Calculated properties

## WZ GaAs
PBEsol+D3 results
volume: 22.6 A^3/atom
lab value: GaAs (F-43m): volume 22.59 Å³/atom (diffraction)

## ScTlF4 in P4/mmm, uniaxial [001] strain of +3%, laterally clamped
PBEsol results
remark: without LO-TO splitting
ω_max(Γ): 512 cm^-1

## Co2As in P4/nmm
PBEsol results
net spin moment: 0.26 μ_B/atom

## TiMo3S8 in P-6m2
GFN1-xTB (tight binding) results
remark: doubtful: it relaxed to a cell whose proportions differ from the given one's by over 8%
c33: 80.30 GPa
c44: 4.89 GPa

## Cd2Mg2SeTe3 in C2
PBEsol results
ε(0): 9.5

## ReO3-type AlF3, ε_[001] = +1.5%, uniaxial
HSE06@PBE results
calculated Eg (direct): 10.65 eV
lab value: unstrained AlF3 (R-3c): band gap 11.0 eV (approximate value)

## Ga4PAs3 in P-43m
r²SCAN results
mass density: 5.028 g cm⁻³
mean NN distance: 2.408 Å
a: 5.610 Å
mean Ga-site bond distance (CN = 4): 2.430 Å

## B1 NbC
r²SCAN results
volume: 11.2 A^3/atom
lab value: volume 11.16 Å³/atom (diffraction)

## Zn2HgCdS4 in Cm, -1% isotropic strain within the (100) plane
PET-MAD-S 1.6 (machine-learned potential) results
strain-induced change in total energy: 1.432 meV atom⁻¹
average in-plane stress (tensile positive): -1.029 GPa

## AlSc3N4 in Cmmm, -1.6% isotropic strain within the (001) plane
PBE results
remark: doubtful: the gap is so narrow that the bands may be crossed or inverted
calculated Eg: 0.13 eV

## Ta4Co7Ge6 in Im-3m
MACE-MPA-0 (machine-learned potential) results
remark: without LO-TO splitting
ω_max(Γ): 295 cm^-1

## LiNaAs2Se4 in Cm, ε_[010] = -1%, uniaxial
PBEsol results
a: 5.594 Å
unit-cell parameter b: 5.427 Å
lattice parameter c: 11.75 Å
mass density: 4.624 g cm⁻³
mean NN distance: 2.469 Å
minimum distance from As to its nearest neighbors: 2.332 Å

## SnCsClBr2 in P4/mmm
MACE-MPA-0+D3(BJ) (machine-learned potential) results
enthalpy of formation: -1.57 eV atom⁻¹

## CaH2 in Fm-3m
PBEsol results
minimum optical phonon frequency ω_min at the Γ point (imaginary modes negative): 694.8 cm^-1

## ScLiCs2Cl6 in R-3m, +2.4% isotropic strain within the (10-10) plane
PBEsol results
strain-induced change in total energy: 3.688 meV atom⁻¹
average in-plane stress (tensile positive): 0.882 GPa

## Ni3CoSi8 in Cmmm, +0.5% isotropic strain within the (001) plane
PBEsol results
a: 7.608 Å
unit-cell parameter b: 10.75 Å
lattice parameter c: 3.777 Å
mass density: 4.942 g cm⁻³
mean NN distance: 2.308 Å
minimum distance from Ni to its nearest neighbors: 2.320 Å